Calculated properties

Q: What does r2SCAN give for olivine-type lithium nickel phosphate?
A: The energy of formation is -2.2 eV per atom.

Task: estimate the PBE result for γ-Si3N4 (Fd-3m).
Answer: energy of formation -0.9 eV per atom
In the lab, Si3N4 (Fd-3m) shows a formation enthalpy of -776 kJ/mol (powder, oxide melt drop solution calorimetry).